DFT results

When S_{Cl} in TiOHCl (space group No. 25) (25% S) is calculated with DFT-PBEsol, the density of states within about 0.4 eV of the Fermi level is 0.403 states/eV per atom, the spin polarisation near the Fermi level is 21.05 %, the net spin moment of the cell is 4.79 μB and the largest spin moment on one atom is 0.905 μB.
We ran DFT-PBE on a (010) slab of Ge2SiC3 (space group No. 8) (6.4 Å film) and found that its computed band gap is 0.3 eV.
When NaAg2 (space group No. 191) is calculated with DFT-PBEsol, the lattice constant a is 4.849 Å and the lattice constant c is 2.807 Å.
When neutral H_{i} in ordered MgSn0.25Si0.75N2 (space group No. 81) (32-atom cell) is calculated with DFT-PBE, the computed widest gap near the Fermi level is 2.138 eV and the computed gap between filled and empty levels is 0.000 eV.
We ran MS2 on Sn_{Ga} in ordered Ga0.4Al0.6P (space group No. 8) (1 in 6) (remark: doubtful: it includes the strain energy of another functional's geometry) and found that its substitution energy is 1.8 eV.
When neutral Zn_{Mg} in ordered Mg0.25Zn0.75S0.5Se0.5 (space group No. 156) (32-atom cell, from the pure elements) is calculated with PBE+D4 (remark: doubtful: the cell isn't fully relaxed), the formation energy is 1.1 eV.
We ran SevenNet-0 (machine-learned potential) on TiMoGe2Si2 (space group No. 22) and found that its shear modulus (Hill average) is 45.07 GPa, its Young's modulus (Hill average) is 123.5 GPa, its Poisson's ratio (Hill average) is 0.370, its longitudinal speed of sound in a polycrystal is 5.856 km/s, its transverse speed of sound in a polycrystal is 2.656 km/s and its elastic Debye temperature is 361.9 K.
When titanium(II) sulfide (space group No. 187) is calculated with DFT-PBE, the lattice constant a is 3.268 Å, the lattice constant c is 3.221 Å, the density is 4.454 g/cm³, the mean distance to the nearest neighbour is 2.481 Å and the shortest distance between two atoms is 2.481 Å. When it is measured, a = 3.287, c = 3.21 Å (powder). When TiS (hexagonal, P63/mmc) is measured, the density is 4.46 g/cm³ (theoretical density).
When Cu_{Hf} in monoclinic hafnium dioxide (space group No. 14) (1 in 8) is calculated with DFT-PBEsol, the net spin moment of the cell is 1 μB and the largest spin moment on one atom is 0.384 μB.
We ran DFT-PBE on As substituting for Ge (site 2 of 3) in SiGe (space group P-3m1) (1 in 24) and found that its lattice constant a is 3.963 Å, its lattice constant c is 19.51 Å, its mean distance from the doped site to its 4 nearest neighbours is 2.471 Å and its change in volume per atom is 0.217 %.
When ordered In0.5Ga0.5As0.75Sb0.25 (space group No. 25) is calculated with PET-MAD-S 1.6 (machine-learned potential), the volume is 27 Å³/atom.
When Si_{N} (next to 4 In, 1 Sc and 1 Y) in YScInN3 (space group No. 107) (1 in 15) is calculated with DFT-r2SCAN, the lattice constant a is 3.339 Å, the lattice constant c is 14.88 Å, the mean distance from the doped site to its 6 nearest neighbours is 2.607 Å and the change in volume per atom is 6.537 %.
We ran DFT-r2SCAN on a (0001) slab of α-quartz silicon dioxide (10.9 Å film) and found that its surface energy is 2.6 J/m2. In experiments on SiO2 (quartz, P3121), the mean surface energy is 0.78 J/m² (powder).
When K2NiF4-type barium orthoplumbate is calculated with DFT-PBEsol, the volume is 18 Å³/atom. In experiments on Ba2PbO4 (I4/mmm), the volume is 17.53 Å³/atom (diffraction).
We ran DFT-r2SCAN on a (100) slab of Au5CuSn6 (space group No. 12) (13.2 Å film) and found that its computed band gap is 0.0 eV.
We ran DFT-PBE on neutral Vac_{O} (6-fold site) in potassium niobium oxide (space group No. 6) (30-atom cell) and found that its mean outward shift of the defect site's first shell of neighbours is 0.516 Å and its largest shift of a host atom is 0.516 Å.
When Pt3Au (space group No. 221) is calculated with PW91, the volume is 16 Å³/atom.
When neutral Vac_{Ag} in L12-ordered Cu3Ag (32-atom cell, Ag-rich) is calculated with DFT-r2SCAN, the formation energy is 1.1 eV.
When WMo7N8 (space group Pmm2) is calculated with MS2, the density of states within about 0.4 eV of the Fermi level is 0.376 states/eV per atom.
When WC-type vanadium mononitride (space group No. 187) is calculated with DFT-PBEsol (remark: doubtful: it includes the strain energy of another functional's geometry), the formation energy is -1.4 eV/atom. When VN (cubic, Fm-3m) is measured, the formation enthalpy is -217.1 kJ/mol (298 K).
When YAl4N5 (space group I4/m) is calculated with DFT (LDA) (remark: doubtful: it includes the strain energy of another functional's geometry), the formation energy is -1.5 eV/atom.
We ran TPSS on a neutral Sn interstitial in SnSi5C6 (space group P3m1) (36-atom cell) and found that its computed widest gap near the Fermi level is 0.350 eV and its computed gap between filled and empty levels is 0.350 eV.
When HfZrGeTiO8 (space group No. 82) is calculated with DFT-r2SCAN (remark: doubtful), the mean electron effective mass is 6.81 m_e.
When strontium chloride (space group No. 58) is calculated with DFT-PBE (remark: doubtful: it includes the strain energy of another functional's geometry), the formation energy is -2.5 eV/atom. As measured, SrCl2 (cubic, Fm-3m) has a formation enthalpy of -828.9 kJ/mol (298 K).